Simulation summary

At the PBEsol level, monoclinic Na3KH2O2Cl2 [Pm] shows a volume of 16.4 Å³/atom.
At the HSE12s level, orthorhombic CrVB2 [Amm2] shows a volume of 8.3 Å³/atom.
According to r2SCAN+D3(BJ)-ATM, Zn5SSe4 [I-4m2] has a volume of 21.8 Å³/atom.
At the HSE06 level, zinc-blende InN ((001) biaxial strain, ε = +0.8%) shows a volume of 15.6 Å³/atom. When unstrained InN (P63mc) is measured, the volume is 15.39 Å³/atom (diffraction).
At the vdW-DF2 level, tetragonal TiO2 [I4/mmm] shows a volume of 26.4 Å³/atom. Experimentally, TiO2 (P42/mnm) has a volume of 10.40 Å³/atom (diffraction).
At the LDA level, tetragonal Ca2SrBaP2O [I4mm] (-0.5% [001] uniaxial strain) shows a volume of 23.2 Å³/atom.
At the optPBE-vdW level, tetragonal Cu2HfSc3 [P4/mmm] shows a volume of 19.2 Å³/atom.
At the r2SCAN+D3(BJ) level, tetragonal Na2RbCsSe2 [P4mm] shows a volume of 31.6 Å³/atom.
According to r2SCAN+rVV10, Ba2PdO3 [Immm] has a volume of 17.3 Å³/atom. When it is measured, the volume is 17.39 Å³/atom (diffraction).
At the PBEsol level, monoclinic AlMnAgTe3 [Cm] (remark: not the ground state) shows a volume of 29.9 Å³/atom.
According to optPBE-vdW, tetragonal Au3RhV4 [I4/mmm] has a volume of 15.1 Å³/atom.
According to PET-OMat-S (machine-learned potential), InB2AlP4 [Pm] has a volume of 17.2 Å³/atom.
According to PBEsol, tetragonal GaScBaTe4 [P-42m] has a volume of 34.9 Å³/atom.
According to r2SCAN, hexagonal BaSrNI [P63mc] has a volume of 29.4 Å³/atom.
At the HSE06 level, rhombohedral ordered Ta0.8Nb0.2 [R-3m] shows a volume of 18.0 Å³/atom.
According to r2SCAN+rVV10, monoclinic TiMo2Te6 [C2/m] has a volume of 26.5 Å³/atom.
According to MACE-MPA-0 (machine-learned potential), tetragonal Sn2HgMgP4 [I-4] (+0.8% [001] uniaxial strain) has a volume of 25.6 Å³/atom.
According to HSE06, epsilon-Mn4N (at 3 GPa) has a volume of 13.3 Å³/atom. Experiment gives Mn4N (Pm-3m) at ambient pressure a volume of 11.57 Å³/atom (diffraction).
According to PBEsol, rhombohedral ZnFr4Sb2 [R-3m] has a volume of 52.4 Å³/atom.
At the PBEsol level, TiRu2PtAl2 [Cmmm] shows a volume of 13.8 Å³/atom.
According to r2SCAN-L, hexagonal Ag3Ti [P63/mmc] ((0001) biaxial strain, ε = +1%) (remark: doubtful) has a volume of 17.9 Å³/atom.
According to GFN1-xTB (tight binding), monoclinic Ge5Sn [P21] has a volume of 22.5 Å³/atom.
According to r2SCAN+SOC, hexagonal Ga3Cu2La [P6/mmm] ((10-10) biaxial strain, ε = -0.8%) has a volume of 17.1 Å³/atom.
At the r2SCAN level, rhombohedral Zn3MgS3Se [R3m] shows a volume of 21.1 Å³/atom.